Task: estimate the PBEsol+D3(BJ) result for a (010)-oriented NaLiH₄N₂ surface [Fdd2] (d_slab = 6.3 Å).
Answer: electron affinity χ 1.6 eV

Task: estimate the LDA result for a (11-20)-oriented Li₂NbBiO₆ surface [R-3] (d_slab = 5.2 Å).
Answer: electron affinity χ 5.9 eV

Task: estimate the r2SCAN+D3(BJ) result for a two-dimensional (2D) nanosheet of In₃GaSe₄ [Pm] (2-layer) (remark: doubtful).
Answer: electron affinity χ 4.5 eV

Task: estimate the MS2 result for a sheet of BiSbSTe2 [R3m] (3 layers) (remark: doubtful).
Answer: electron affinity χ 6.0 eV

Q: What does PBE+D3(BJ) give for a two-dimensional (2D) nanosheet of GaAlTe₂ [P3m1] (2-layer)?
A: The electron affinity χ is 3.8 eV.

Q: What does SCAN give for a (100)-oriented RbKS₃ surface [Cmc2₁] (d_slab = 7.4 Å)?
A: The electron affinity χ is 2.7 eV.

Task: estimate the rSCAN result for a (010)-oriented surface of bismite (Bi₂O₃) (d_slab = 16.2 Å).
Answer: electron affinity χ 2.8 eV

Task: estimate the GGA-PBEsol result for a (10-10)-oriented GaAl₅N₆ surface [P31m] (d_slab = 9.4 Å).
Answer: electron affinity χ 3.1 eV

Task: estimate the HSE06 result for a two-dimensional (2D) nanosheet of TiPBr [P3m1] (3-layer) (remark: doubtful).
Answer: electron affinity χ 3.8 eV

Q: What does PBEsol+D3(BJ) give for the (100) surface of Ga3Al2P2As3 [Imm2] (8.0 Å film) (remark: doubtful: the k-points may have missed a band edge, or a crossing of bands)?
A: The electron affinity χ is 4.2 eV.

Task: estimate the LDA result for a (101)-oriented rutile GeO₂ surface [P4₂/mnm] (d_slab = 4.8 Å).
Answer: electron affinity χ 5.2 eV

Q: What does HSE06@PBE give for a two-dimensional (2D) nanosheet of SnPtS₂Se₂ [C2/m] (3-layer)?
A: The electron affinity χ is 4.8 eV.

Q: What does GGA-PBE give for a (11-20)-oriented GeSi₃ surface [P3m1] (slab thickness 5.8 Å, H-passivated)?
A: The electron affinity χ is 3.0 eV.

Task: estimate the GGA-PBE result for the (110) surface of AlSb [F-43m] (4.4 Å film).
Answer: electron affinity χ 3.7 eV
As measured, it has an electron affinity of 3.6 eV ((110) face, photoelectric threshold minus the band gap).

Task: estimate the RPBE result for the (100) surface of Cu2NI [C2] (4.7 Å film).
Answer: electron affinity χ 5.1 eV

Q: What does GGA-PBE give for a (10-10)-oriented CdSn₂Te₃ surface [P-3m1] (d_slab = 11.6 Å)?
A: The electron affinity χ is 4.3 eV.

Q: What does revPBE give for the (11-20) surface of alpha-LiAlO2 [R-3m] (5.7 Å film)?
A: The electron affinity χ is 2.2 eV.

Task: estimate the GGA-PBEsol result for a (010)-oriented HfZrO₄ surface [Pc] (d_slab = 15.7 Å).
Answer: electron affinity χ 3.6 eV

Q: What does LDA give for a (11-20)-oriented NaTaO₃ surface [R3c] (d_slab = 11.0 Å)?
A: The electron affinity χ is 3.9 eV.

Task: estimate the LDA result for a two-dimensional (2D) nanosheet of MoSeTe [R3m] (layer number N = 1) (remark: doubtful).
Answer: electron affinity χ 3.6 eV

Task: estimate the LDA result for a two-dimensional (2D) nanosheet of WMoS₃Se (remark: doubtful).
Answer: electron affinity χ 4.4 eV

Q: What does GGA-PBE give for a slab model of the (10-10) surface of SiO₂ (around 7 angstroms thick, outermost oxygen swapped out for selenium)?
A: The electron affinity χ is 4.6 eV.

Q: What does SCAN give for the (001) surface of ZrGeO4 [I41/a] (10.5 Å film)?
A: The electron affinity χ is 3.5 eV.

Task: estimate the GGA-PBE result for a (100)-oriented Ga₃AsSb₂ surface [Imm2] (d_slab = 4.3 Å).
Answer: electron affinity χ 3.9 eV